{"formula": "NiCoSi", "sg": "No. 216", "xc": "DFT (PBEsol)", "remark": "doubtful", "magnetization M [μB per atom]": 0.38}
{"formula": "CoRb3Si4", "sg": "No. 59", "xc": "DFT (PBE)", "magnetization M [μB per atom]": 0.17}
{"formula": "CdMnTe2", "sg": "Cm", "xc": "DFT (PBEsol)", "length of lattice vector a [Å]": 7.674, "lattice constant b [Å]": 4.501, "unit cell dimension c [Å]": 7.716, "theoretical density [g/cm3]": 5.580, "average nearest-neighbor distance [Å]": 2.697, "β (conventional cell) [deg]": 109.3}
{"formula": "wurtzite GaP", "sg": "P63mc", "case": "on the lattice of AlP", "xc": "LDA (VWN)", "calculated band gap E_g [eV]": 1.14, "experimental value": "GaP (P63mc): band gap 2.19 eV (nanostructure, film, 10 K, photoluminescence excitation)"}
{"formula": "PbGe3O8", "sg": "No. 65", "xc": "r2SCAN+rVV10", "volume [Å³/atom]": 10.3}
{"formula": "Sn2Si4CGe5", "sg": "No. 8", "case": "at 6 GPa", "xc": "MS2", "mean density of states in a window of roughly ±0.4 eV centred on E_F [states/eV per atom]": 0.105}
{"formula": "CdZnTe2", "sg": "P3m1", "xc": "bond-order (force field)", "remark": "without LO-TO splitting", "ω_max(Γ) [cm^-1]": 225}
{"formula": "PtIr7", "sg": "No. 65", "case": "-2.4% biaxial strain in the (010) plane", "xc": "r2SCAN meta-GGA", "maximum first-shell Pt–neighbour separation r_max [Å]": 2.734, "ε_zz (z normal to the (010) plane) [%]": 2.097}
{"formula": "Cr3LuLiO8", "sg": "No. 156", "xc": "PBE+U", "length of lattice vector a [Å]": 5.817, "unit cell dimension c [Å]": 4.879}
{"formula": "WMoS2Se2", "sg": "P-6m2", "xc": "PET-MAD-S 1.6+D3(BJ) (machine-learned potential)", "C44 [GPa]": 22.76, "Poisson's ratio (Voigt–Reuss–Hill average)": 0.205}
{"formula": "TiMoH", "sg": "Amm2", "case": "-2.4% biaxial strain in the (001) plane", "xc": "DFT (PBEsol)", "calculated band gap E_g [eV]": 0.00}
{"formula": "BiMnSbTe4", "case": "nanosheet, +1.2% biaxial strain in its plane", "xc": "HSE06 hybrid DFT", "ionisation energy [eV]": 5.13}
{"formula": "Hf2LaKSe6", "sg": "No. 123", "xc": "r2SCAN meta-GGA", "remark": "doubtful: it includes the strain energy of another functional's geometry", "formation energy from the elements [eV/atom]": -1.59}
{"formula": "MoW2Si6", "sg": "No. 21", "case": "+2% biaxial strain in the (001) plane, other dimensions held", "xc": "PET-OMat-S (machine-learned potential)", "softest optical mode frequency at q = 0 (negative if unstable) [cm^-1]": 133.8}
{"formula": "silicon dioxide", "sg": "No. 181", "case": "-1.6% biaxial strain in the (0001) plane", "xc": "DFT (PBEsol)", "strain energy [meV/atom]": 3.289, "mean biaxial stress (tension positive) [GPa]": -2.281}
{"formula": "Ti3NbSi4", "sg": "No. 47", "case": "+1.5% biaxial strain in the (100) plane, other dimensions held", "xc": "DFT-LDA", "mean density of states in a window of roughly ±0.2 eV centred on E_F [states/eV per atom]": 0.582, "strain energy [meV/atom]": 6.651, "mean biaxial stress (tension positive) [GPa]": 4.804}
{"formula": "Y2GaInN4", "sg": "R3m", "case": "on the lattice of Y2ScInN4", "xc": "DFT (PBE)", "m_e* [m₀]": 0.31}
{"formula": "AlRuLa2O6", "sg": "No. 87", "case": "-0.5% biaxial strain in the (001) plane", "xc": "DFT (PBEsol)", "ε_zz (z normal to the (001) plane) [%]": 0.403}
{"formula": "B-tantalum(V) oxide", "sg": "No. 15", "case": "+2.25% shear strain between [001] and [010]", "xc": "r2SCAN+rVV10", "calculated band gap E_g [eV]": 3.59, "experimental value": "unstrained Ta2O5 (phase not stated): band gap 4.2 eV (300 K)"}
{"formula": "cadmium(II) fluoride", "case": "nanosheet", "xc": "GLLB-SC", "remark": "doubtful", "direction-averaged hole mass m_h (harmonic mean) [m₀]": 2.227}
{"formula": "TiTaPb2O6", "sg": "No. 225", "xc": "DFT (PBEsol)", "formation energy from the elements [eV/atom]": -2.30}
{"formula": "ordered LiTa0.5Nb0.5O3", "sg": "No. 146", "xc": "vdW-DF-C09", "remark": "doubtful", "m_e* [m₀]": 1.30}
{"formula": "ordered Ga0.5Al0.25In0.25As0.25P0.75", "sg": "No. 8", "xc": "MACE-MPA-0 (machine-learned potential)", "formation energy from the elements [eV/atom]": -0.40}
{"formula": "PtHfS4", "sg": "No. 10", "case": "+2% uniaxial strain along [100], other dimensions held", "xc": "MACE-MPA-0+D3(BJ) (machine-learned potential)", "remark": "without LO-TO splitting", "ω_max(Γ) [cm^-1]": 336}
{"formula": "ordered YTa0.5Nb0.5O4", "sg": "No. 5", "case": "+2.25% biaxial strain in the (010) plane", "xc": "MACE-MPA-0 (machine-learned potential)", "volume [Å³/atom]": 13.1}
{"formula": "Fe3MnB4", "sg": "No. 6", "case": "+1% biaxial strain in the (001) plane", "xc": "r2SCAN meta-GGA", "mean density of states in a window of roughly ±0.2 eV centred on E_F [states/eV per atom]": 0.547, "spin polarization ratio near the Fermi energy [%]": -20.39, "largest local spin magnetic moment μ_spin [Bohr magnetons]": 2.326}
{"formula": "NbTiC2", "sg": "No. 123", "xc": "PET-MAD-S 1.6 (machine-learned potential)", "C44 [GPa]": 145.0, "Poisson's ratio (Voigt–Reuss–Hill average)": 0.206, "longitudinal acoustic velocity (polycrystalline average) [km/s]": 8.751, "speed of sound (shear waves, polycrystal) [km/s]": 5.323, "elastic-constant Debye temperature T_D [K]": 792.6}
{"formula": "gallium trifluoride", "sg": "No. 167", "case": "on the lattice of AlF3", "xc": "HSE06 hybrid DFT", "calculated smallest direct gap [eV]": 7.815, "experimental value": "unstrained GaF3 (R-3c): band gap 9.8 eV"}
{"formula": "Pt7NiGeSi7", "sg": "Pm", "case": "+1.2% uniaxial strain along [010]", "xc": "DFT (PBE)", "mean density of states in a window of roughly ±0.4 eV centred on E_F [states/eV per atom]": 0.276, "strain energy [meV/atom]": 0.860, "axial stress under uniaxial loading (tensile positive) [GPa]": 1.606}
{"formula": "YLa3O6", "sg": "No. 148", "case": "-3% biaxial strain in the (0001) plane, other dimensions held", "xc": "HSE06@PBE", "calculated band gap E_g [eV]": 5.67}
{"formula": "TaSiC2", "sg": "No. 160", "xc": "MACE-MPA-0 (machine-learned potential)", "softest optical mode frequency at q = 0 (negative if unstable) [cm^-1]": 131.9}
{"formula": "ordered AlP0.5As0.5", "sg": "No. 160", "case": "+0.75% biaxial strain in the (0001) plane", "xc": "DFT (PBE)", "length of lattice vector a [Å]": 4.001, "unit cell dimension c [Å]": 19.39, "theoretical density [g/cm3]": 2.962, "average nearest-neighbor distance [Å]": 2.416, "d_min(As–first shell) [Å]": 2.463, "maximum first-shell As–neighbour separation r_max [Å]": 2.479}